Simulation summary

| Crystal | Space group | System | Functional | Remark | Result | expt. |
|---|---|---|---|---|---|---|
| Sn1 Te5 Tl2 | No. 69 | - | DFT-HSE06 | - | computed widest gap near the Fermi level 0.447 eV; computed gap between filled and empty levels 0.447 eV | Sn1 Te5 Tl2 (phase not stated): band gap = 0.25 eV (Seebeck curve shape) |
| Ga2 In3 N5 | No. 44 | neutral In_Ga, 30-atom cell | RS-DDH | - | computed widest gap near the Fermi level 1.025 eV; computed gap between filled and empty levels 1.025 eV | - |
| Cr1 Nb1 O6 Sr2 | No. 12 | S_O (5-fold site), 1 in 18 | LDA+U | not the ground state | computed widest gap near the Fermi level 1.682 eV; computed gap between filled and empty levels 1.682 eV | undoped Cr1 Nb1 O6 Sr2 (Fm-3m): band gap = 2.36 eV (diffuse reflectance) |
| Ag1 Al1 O8 Se2 | No. 12 | In_Al, 1 in 4 | optB88-vdW | - | computed widest gap near the Fermi level 1.552 eV; computed gap between filled and empty levels 1.552 eV | - |
| Ag2 Hg1 S4 Si1 | No. 31 | Zn_Hg, 1 in 4 | DFT-PBEsol | - | computed widest gap near the Fermi level 0.717 eV; computed gap between filled and empty levels 0.717 eV | - |
| Cs2ZnP2Se6 | P-1 | Al substituting for Zn, 1 in 4 | DFT-HSE06 | - | computed widest gap near the Fermi level 1.160 eV; computed gap between filled and empty levels 1.115 eV; net spin moment of the cell 1 μB; largest spin moment on one atom 0.236 μB | - |
| MoO3-II | P21/m | Si substituting for O (site 3 of 3), 1 in 24 | r2SCAN50 | doubtful | computed widest gap near the Fermi level 0.742 eV; net spin moment of the cell 0.500 μB; largest spin moment on one atom 0.499 μB | undoped MoO3 (orthorhombic alpha-MoO3, Pnma): band gap = 3.2 eV |
| Al1 Cu2 In1 O4 | No. 44 | Mg_Al, 1 in 4 | DFT-HSE06 | doubtful: a hybrid seldom loses a moment, so this one has probably kept a false state from its start | computed widest gap near the Fermi level 1.963 eV; computed gap between filled and empty levels 0.000 eV; net spin moment of the cell 0.000 μB; largest spin moment on one atom 0.193 μB | - |